Calculated properties

Task: estimate the DFT (LDA) result for hcp Ni.
Answer: cell volume per atom 10.1 Å³ per atom
Experimentally, Ni (Fm-3m) has a volume of 10.94 Å³/atom (diffraction).

Q: What does DFT (LDA) give for BaB2SnO6 (space group No. 148) (remark: doubtful: it includes the strain energy of another functional's geometry)?
A: The enthalpy of formation is -2.69 eV/atom.

Task: estimate the DFT (LDA) result for rock-salt TiC (space group Fm-3m).
Answer: mass density 5.127 g/cm3, average nearest-neighbor distance 2.132 Å, lattice parameter along the a axis 4.265 Å and average distance from the Ti site to its 6 nearest neighbors 2.132 Å
Measurements on TiC (Fm-3m) find a density of 4.9 g/cm³ (cubic) and a = 4.33 Å (fcc).

Task: estimate the PET-OMat-S (machine-learned potential) result for In2BSbAs2 (space group Imm2).
Answer: Voigt–Reuss–Hill shear modulus 32.58 GPa, isotropic Young's modulus in the Voigt–Reuss–Hill (VRH) scheme 82.06 GPa, Poisson's ratio ν_H in the Hill approximation 0.260, empirical-model Hv 4.919 GPa, longitudinal wave speed c_L in a polycrystal 4.233 km/s and v_t (polycrystal) 2.412 km/s

Task: estimate the hybrid DFT (HSE06) result for hexagonal diamond Si (space group No. 194).
Answer: computed band-gap energy 1.03 eV
Measurements on it find a band gap of 1.2 eV (4-layer polytype, optical transmission).

Task: estimate the PBEsol+D3(BJ) result for zinc blende GaP (-1% biaxial strain in the (001) plane).
Answer: E_strain 1.858 meV/atom and mean in-plane stress σ_∥ (positive = tensile) -1.446 GPa

Task: estimate the PBE0 result for YSc2AlN4 (space group No. 8).
Answer: computed band-gap energy 2.14 eV

Task: estimate the SevenNet-0 (machine-learned potential) result for PbSn3O4 (space group No. 8) (remark: doubtful: it includes the strain energy of another functional's geometry).
Answer: enthalpy of formation -1.18 eV/atom